Computed values

Task: estimate the MACE-MPA-0 (machine-learned potential) result for anatase-type ZrO2 (I41/amd).
Answer: volume 15.0 Å3/atom
Experimentally, ZrO2 (P21/c) has a volume of 11.72 Å³/atom (diffraction).

Q: What does HISS give for the neutral point defect Hg_Se (next to 1 Mg and 3 Zn) in MgHgZnSe3 (P3m1, trigonal) (periodic cell with 24 atoms)?
A: The calculated largest energy gap near the Fermi level is 0.964 eV and the calculated HOMO-LUMO gap is 0.000 eV.

Q: What does HISS give for the (100) surface plane of Sn2Ge3C (Imm2, orthorhombic) (thickness t = 5.8 Å) (remark: doubtful: it includes the strain energy of another functional's geometry)?
A: The surface formation energy is 0.83 J/m2.

Task: estimate the evGW@r2SCAN result for antifluorite lithium oxide.
Answer: calculated largest energy gap near the Fermi level 8.269 eV and calculated HOMO-LUMO gap 8.269 eV
Experimentally, it has a band gap of 8.0 eV (single crystal).